DFT results

## monoclinic Al$_{2}$GaN$_{3}$ [Cm], Cm order with 39% unlike pairs
HSE06@PBE results
calculated lowest direct bandgap: 4.615 eV
observed: Al2GaN3 (alloy, P63mc): band gap 4.87 eV (film, optical transmittance and reflectance)

## orthorhombic Ga$_{5}$NP$_{3}$As [Imm2]
r²SCAN results
calculated lowest direct bandgap: 0.873 eV

## Sn4GeSi7 [Pm], -3% biaxial strain in the (001) plane
HSE results
calculated lowest direct bandgap: 0.629 eV

## Ga2AlP3 [P3m1], +1.2% uniaxial strain along [1-100]
HSE06@PBE results
calculated lowest direct bandgap: 2.706 eV

## rutile (titanium dioxide)
GW (G0W0@PBE) results
calculated lowest direct bandgap: 3.242 eV
observed: smallest direct gap 3.2 eV (rutile)

## rhombohedral MnSnO$_{3}$ (manganese metastannate) [R-3], on the lattice of MnGeO3
GGA-PBE results
calculated lowest direct bandgap: 0.448 eV

## orthorhombic ordered W$_{0.5}$Mo$_{0.5}$O$_{3}$ [Amm2], -1.5% uniaxial strain along [010]
PBE0@PBE results
calculated lowest direct bandgap: 3.689 eV

## orthorhombic NaZnF$_{3}$ (sodium zinc fluoride) [Pnma], -1.5% biaxial strain in the (001) plane
GGA-PBEsol results
calculated lowest direct bandgap: 3.744 eV

## SnSeS, ultrathin sheet, +0.75% biaxial strain in its plane
HSE06@PBE results
calculated lowest direct bandgap: 1.758 eV

## In2GaAlN4 [P21], +4.5% shear strain between [100] and [010]
HSE results
calculated lowest direct bandgap: 1.895 eV

## tetragonal Ag$_{2}$ZnSnS$_{4}$ (silver zinc tin sulfide) [I-42m]
PBE+rVV10L results
calculated lowest direct bandgap: 0.192 eV

## orthorhombic Ca$_{2}$Rb$_{2}$Cl$_{5}$Br [Cmmm], on the lattice of Cs2Ca2Cl5Br
LDA (VWN) results
calculated lowest direct bandgap: 4.329 eV

## cubic SrTiO3 [Pm-3m], started as Pm-3m
GGA-PBEsol results
calculated lowest direct bandgap: 2.168 eV
observed: smallest direct gap 3.74 eV (photoelectrolysis quantum efficiency)

## rock-salt sodium bromide [Fm-3m]
GW (G0W0@PBE) results
calculated lowest direct bandgap: 6.685 eV
observed: band gap 7.4 eV

## rutile hafnium oxide [P4$_{2}$/mnm], +2% uniaxial strain along [110]
GLLB-SC results
calculated lowest direct bandgap: 6.891 eV
observed: unstrained HfO2 (phase not stated): smallest direct gap 5.9 eV

## hexagonal BeNaSb [P6$_{3}$/mmc], -0.8% biaxial strain in the (0001) plane
HSE06@PBE results
calculated lowest direct bandgap: 2.172 eV

## delafossite AgRhO2 [R-3m]
HSE06@PBE results
calculated lowest direct bandgap: 2.174 eV

## trigonal MgPb$_{2}$S$_{2}$Se [P-3m1], +3% biaxial strain in the (0001) plane
rev-vdW-DF2 results
calculated lowest direct bandgap: 0.746 eV

## PtSSe, sheet
HSE results
calculated lowest direct bandgap: 2.369 eV

## rhombohedral Al$_{2}$LaYO$_{6}$ [R3]
HSE06@PBE results
calculated lowest direct bandgap: 5.976 eV

## Mg2Cd2SSeTe2 [Pmm2, orthorhombic], +0.5% biaxial strain in the (001) plane
HSE06@PBE results
calculated lowest direct bandgap: 1.879 eV

## MoW$_{3}$S$_{7}$Te, ultrathin sheet, -2.4% biaxial strain in its plane
HSE06@PBE results
calculated lowest direct bandgap: 2.269 eV

## orthorhombic ordered Ge$_{0.5}$Si$_{0.5}$O$_{2}$ [Cmmm], +1.5% shear strain between [001] and [010]
GGA-PBE results
calculated lowest direct bandgap: 2.692 eV

## orthorhombic ordered Cd$_{0.75}$Zn$_{0.25}$S [Cmmm]
HSE06@PBE results
calculated lowest direct bandgap: 1.129 eV

## cubic Cu$_{2}$O (cuprous oxide) [Pn-3m], +1.5% biaxial strain in the (001) plane, other dimensions held
HSE06+D3(BJ) results
calculated lowest direct bandgap: 1.946 eV
observed: unstrained Cu2O (cuprite, Pn-3m): band gap 2.0 eV

## orthorhombic BC$_{2}$N [Pmm2], +4.5% uniaxial strain along [010]
PBE+D3 results
calculated lowest direct bandgap: 1.378 eV

## orthorhombic CsGeI$_{2}$Br [Pmmm], +2% biaxial strain in the (001) plane
GGA-PBE results
calculated lowest direct bandgap: 1.897 eV

## rhombohedral Sn$_{3}$S$_{2}$Se$_{4}$ [R3], at 1 GPa
HSE06@PBE results
calculated lowest direct bandgap: 1.468 eV

## pyrochlore lutetium hafnate
GGA-PBEsol results
calculated lowest direct bandgap: 2.478 eV

## ScIn2AlO6 [R3], -1% uniaxial strain along [0001]
GGA-PBE results
calculated lowest direct bandgap: 2.267 eV

## ordered PbS0.25Se0.25Te0.5 [C2/m, no. 12]
GGA-PBEsol results
calculated lowest direct bandgap: 0.328 eV

## tetragonal TiZrHf$_{2}$O$_{8}$ [P-42m], -1.5% biaxial strain in the (001) plane, other dimensions held
HSE results
calculated lowest direct bandgap: 5.287 eV